When CaZn(CO3)2 (R-3, rhombohedral) is calculated with DFT-r2SCAN, the pressure derivative of the band gap is 24.8 meV/GPa, the calculated dE_g/d ln V is -2.50 eV and the modulus of hydrostatic compression is 101 GPa. When Ca2LaCu2GaO7 (P1, triclinic) is calculated with DFT-r2SCAN, the pressure derivative of the band gap is -5.4 meV/GPa, the calculated dE_g/d ln V is 0.66 eV, the calculated volume deformation potential of the minimum direct band gap is -0.51 eV, the logarithmic volume derivative of the magnetic moment is 0.36 and the modulus of hydrostatic compression is 122 GPa. When C12H12Ho2N2O16 (P-1, triclinic) is calculated with r2SCAN+rVV10 (remark: 4f levels left out), the pressure derivative of the band gap is -130 meV/GPa, the calculated dE_g/d ln V is 3.54 eV, the calculated volume deformation potential of the minimum direct band gap is 3.81 eV and the modulus of hydrostatic compression is 27.2 GPa. When C7H12Cl6N6O6 (C2, monoclinic) is calculated with r2SCAN+rVV10, the pressure derivative of the band gap is -120 meV/GPa, the calculated dE_g/d ln V is 1.97 eV, the calculated volume deformation potential of the minimum direct band gap is 1.91 eV and the modulus of hydrostatic compression is 16.4 GPa. When PtRuO4 (P21/c, monoclinic) is calculated with DFT-r2SCAN, the pressure derivative of the band gap is 14.6 meV/GPa, the calculated dE_g/d ln V is -3.74 eV, the calculated volume deformation potential of the minimum direct band gap is -3.61 eV, the logarithmic volume derivative of the magnetic moment is 0.99 and the modulus of hydrostatic compression is 255 GPa. We ran r2SCAN+U+rVV10 on Mn3F8·12H2O (P-1, triclinic) and found that its pressure derivative of the band gap is -159 meV/GPa, its calculated dE_g/d ln V is 4.36 eV, its calculated volume deformation potential of the minimum direct band gap is 4.32 eV, its logarithmic volume derivative of the magnetic moment is 0.02 and its modulus of hydrostatic compression is 27.3 GPa. We ran DFT-r2SCAN on MgInF5 (C2/c, monoclinic) and found that its pressure derivative of the band gap is 65.9 meV/GPa, its calculated dE_g/d ln V is -6.19 eV, its calculated volume deformation potential of the minimum direct band gap is -6.19 eV and its modulus of hydrostatic compression is 93.8 GPa. When Eu2Te4O11 (C2/c, monoclinic) is calculated with DFT-r2SCAN, the pressure derivative of the band gap is 8.1 meV/GPa, the calculated dE_g/d ln V is -0.40 eV, the calculated volume deformation potential of the minimum direct band gap is -0.36 eV, the logarithmic volume derivative of the magnetic moment is 0.11 and the modulus of hydrostatic compression is 48.8 GPa. We ran DFT-r2SCAN on Al8SbAs7 (F-43m, cubic) and found that its pressure derivative of the band gap is -20.7 meV/GPa, its calculated dE_g/d ln V is 1.49 eV and its modulus of hydrostatic compression is 72.3 GPa. We ran r2SCAN+U on Rb2VO(P2O7) (P212121, orthorhombic) and found that its pressure derivative of the band gap is 25.1 meV/GPa, its calculated dE_g/d ln V is -0.81 eV, its calculated volume deformation potential of the minimum direct band gap is -0.92 eV, its logarithmic volume derivative of the magnetic moment is 0.05 and its modulus of hydrostatic compression is 32.5 GPa. We ran DFT-r2SCAN on Ba2GaHP4O14 (P-1, triclinic) and found that its pressure derivative of the band gap is 85.2 meV/GPa, its calculated dE_g/d ln V is -5.31 eV, its calculated volume deformation potential of the minimum direct band gap is -6.25 eV and its modulus of hydrostatic compression is 62.3 GPa. When PrBS3 (Pna21, orthorhombic) is calculated with DFT-r2SCAN (remark: 4f levels left out), the pressure derivative of the band gap is 4.1 meV/GPa, the calculated dE_g/d ln V is -0.24 eV, the calculated volume deformation potential of the minimum direct band gap is 0.85 eV and the modulus of hydrostatic compression is 58.7 GPa. We ran DFT-r2SCAN on CaCuSeF (P4/nmm) and found that its pressure derivative of the band gap is 69.6 meV/GPa, its calculated dE_g/d ln V is -5.11 eV, its calculated volume deformation potential of the minimum direct band gap is -5.11 eV and its modulus of hydrostatic compression is 73.5 GPa. When CuAlSnSe4 (I-4, tetragonal) is calculated with r2SCAN+rVV10, the pressure derivative of the band gap is -3.1 meV/GPa, the calculated dE_g/d ln V is 0.13 eV, the calculated volume deformation potential of the minimum direct band gap is 0.13 eV and the modulus of hydrostatic compression is 42.4 GPa. When Mn3OF5 (C2/m) is calculated with r2SCAN+U, the pressure derivative of the band gap is -0.3 meV/GPa, the calculated dE_g/d ln V is 0.04 eV, the calculated volume deformation potential of the minimum direct band gap is -0.56 eV, the logarithmic volume derivative of the magnetic moment is 0.13 and the modulus of hydrostatic compression is 109 GPa. As measured, Li2VSiO5 (P4/nmm) has a bulk modulus of 99 GPa (single crystal, 295 K, high-pressure single-crystal XRD to 8.5 GPa). When Li2VSiO5 (P4/nmm) is calculated with r2SCAN+U, the pressure derivative of the band gap is -3.9 meV/GPa, the calculated dE_g/d ln V is 0.42 eV, the calculated volume deformation potential of the minimum direct band gap is 0.10 eV, the logarithmic volume derivative of the magnetic moment is 0.19 and the modulus of hydrostatic compression is 108 GPa. We ran r2SCAN+rVV10 on B2S2O9 (C2, monoclinic) and found that its pressure derivative of the band gap is 23.0 meV/GPa, its calculated dE_g/d ln V is -0.67 eV, its calculated volume deformation potential of the minimum direct band gap is -2.23 eV and its modulus of hydrostatic compression is 29.3 GPa. We ran DFT-r2SCAN on rocksalt YN (Fm-3m, cubic) and found that its pressure derivative of the band gap is -9.8 meV/GPa, its calculated dE_g/d ln V is 1.67 eV, its calculated volume deformation potential of the minimum direct band gap is 2.51 eV and its modulus of hydrostatic compression is 170 GPa. When HgZnS2 (Pna21, orthorhombic) is calculated with DFT-r2SCAN, the pressure derivative of the band gap is 36.9 meV/GPa, the calculated dE_g/d ln V is -2.49 eV, the calculated volume deformation potential of the minimum direct band gap is -2.49 eV and the modulus of hydrostatic compression is 67.7 GPa. We ran DFT-r2SCAN on LaRhF6 (R-3, rhombohedral) and found that its pressure derivative of the band gap is 27.1 meV/GPa, its calculated dE_g/d ln V is -0.44 eV, its calculated volume deformation potential of the minimum direct band gap is -0.74 eV and its modulus of hydrostatic compression is 16.4 GPa. We ran r2SCAN+rVV10 on Cd4TeSe3 (Pmm2, orthorhombic) and found that its pressure derivative of the band gap is 43.1 meV/GPa, its calculated dE_g/d ln V is -2.18 eV, its calculated volume deformation potential of the minimum direct band gap is -2.18 eV and its modulus of hydrostatic compression is 50.7 GPa. We ran DFT-r2SCAN on AgCd2AlS4 (I-42m, tetragonal) and found that its pressure derivative of the band gap is 48.8 meV/GPa, its calculated dE_g/d ln V is -3.14 eV, its calculated volume deformation potential of the minimum direct band gap is -2.72 eV and its modulus of hydrostatic compression is 64.3 GPa. We ran r2SCAN+rVV10 on C2H4BrN3 (P21/c, monoclinic) and found that its pressure derivative of the band gap is 41.1 meV/GPa, its calculated dE_g/d ln V is -0.60 eV, its calculated volume deformation potential of the minimum direct band gap is -0.64 eV and its modulus of hydrostatic compression is 14.6 GPa. Experimentally, CdF2 (Fm-3m) has a bulk modulus of 100.56 GPa (fluorite, 295 K, isothermal, ultrasonic pulse). When fluorite CdF2 is calculated with DFT-r2SCAN, the pressure derivative of the band gap is 32.7 meV/GPa, the calculated dE_g/d ln V is -3.70 eV, the calculated volume deformation potential of the minimum direct band gap is -2.37 eV and the modulus of hydrostatic compression is 113 GPa.